First-principles data

| compound | symmetry | system | experiment | functional | remark | result |
|---|---|---|---|---|---|---|
| NiIn2S4 | No. 227 | - | - | DFT-PBEsol | - | near-Fermi-level density of states (DOS, window half-width ≈ 0.4 eV) 0.663 states/eV per atom; spin polarization near the Fermi level -26.07 %; arithmetic mean of the Voigt and Reuss shear moduli 26.05 GPa; polycrystalline Young's modulus (Hill) 69.30 GPa; elastic stiffness constant C11 93.21 GPa; elastic stiffness constant C12 55.50 GPa |
| GeSb2S2Te2 | R3m | - | - | rev-vdW-DF2 | doubtful: the gap is so narrow that the bands may be crossed or inverted | theoretical minimum direct band gap 0.262 eV |
| rutile GeO2 | No. 136 | at 12 GPa | - | PBEsol+D3(BJ) | - | lowest q = 0 optical phonon frequency ν_opt (minus sign if imaginary) 102.8 cm⁻¹ |
| κ-Fe3AlC | Pm-3m | - | - | DFT-PBEsol | - | volume 10 A^3/atom |
| CdFeO2 | No. 123 | - | - | RPBE | - | formation energy from the elements -0.8 eV atom⁻¹ |
| CdInAlO4 | No. 74 | biaxially strained by +1.5% in the (001) plane | - | DFT-PBE | - | longest O bond length in the first coordination shell 2.235 angstrom; (001) out-of-plane strain -1.768 % |
| K2MnSi2O6 | C2221 | - | - | PBE+U | - | magnetic moment per atom 0.5 μB/atom |
| NbAlN | No. 157 | - | - | DFT-PBE | - | near-Fermi-level density of states (DOS, window half-width ≈ 0.2 eV) 0.506 states/eV per atom |
| VNbN2 | P3m1 | at 1.5 GPa | - | DFT-PBE | - | relative volume change -0.673 % |
| Pb2SSe | No. 25 | - | - | PET-MAD-S 1.6 (machine-learned potential) | - | lowest q = 0 optical phonon frequency ν_opt (minus sign if imaginary) -40.04 cm⁻¹ |
| Ni2MnGa | I4/mmm | -1.5% uniaxial strain along [100] | - | MACE-MPA-0 (machine-learned potential) | - | strain energy Es 0.831 meV per atom; σ (uniaxial, tension positive) -1.453 GPa |
| Hf2Zr4Ni3Pt3Ge6 | No. 115 | [100]–[001] shear strain: +2.25% | - | PBE+SOC | doubtful: it includes the strain energy of another functional's geometry | strain energy Es 2.405 meV per atom |
| TiO2 | No. 227 | at 1.5 GPa | TiO2 (P42/mnm) at ambient pressure: volume 10.38 Å³/atom (diffraction) | WC | - | volume 24 A^3/atom |
| tetragonal La2CoO4 | No. 139 | biaxially strained by +1% in the (110) plane | unstrained La2CoO4 (Cmce): volume 13.50 Å³/atom (diffraction) | DFT-PBE | - | volume 14 A^3/atom |
| InGaAl2S6 | No. 8 | - | - | DFT-PBE | - | volume 25 A^3/atom |
| cubic diamond (C) | - | - | bulk modulus 420 GPa (diamond, single crystal) | CHGNet 0.3.0 (machine-learned potential) | - | K0 318 GPa |
| Co6TiSiGe5 | No. 183 | - | - | PET-OMat-S (machine-learned potential) | - | formation energy from the elements -0.3 eV atom⁻¹ |
| MgAl2HfO6 | P4/mmm | - | - | DFT-PBE | - | volume 10 A^3/atom |
| InGa4Sb5 | No. 82 | - | - | DFT-r2SCAN | - | volume 30 A^3/atom |
| ZnS | No. 186 | biaxially strained by +3% in the (0001) plane | unstrained ZnS (8-layer polytype, P63mc): volume 19.71 Å³/atom (diffraction) | DFT-PBEsol | - | volume 20 A^3/atom |
| HfSn3O8 | No. 47 | biaxially strained by +4.5% in the (010) plane | - | DFT-PBE | - | theoretical E_gap 0.3 eV |
| TiNbAlC | No. 164 | -1.2% strain applied along the [1-100] axis | - | DFT (LDA) | - | mean transverse strain ε_trans 0.265 % |
| CaMg2PBi | P3m1 | +3.6% biaxial strain in the (11-20) plane, other dimensions held | - | GW (G0W0@LDA) | - | theoretical minimum direct band gap 0.609 eV |
| half-Heusler ZrNiSn | - | - | density 7.81 g/cm³ (MgAgAs type, X-ray density, X-ray powder diffraction), a = 6.109 Å (neutron powder diffraction) | DFT-PBEsol | - | theoretical density 7.978 g/cm3; average nearest-neighbor distance 2.628 angstrom; lattice parameter a 6.070 angstrom; mean Zr-site bond distance (CN = 4) 2.628 angstrom |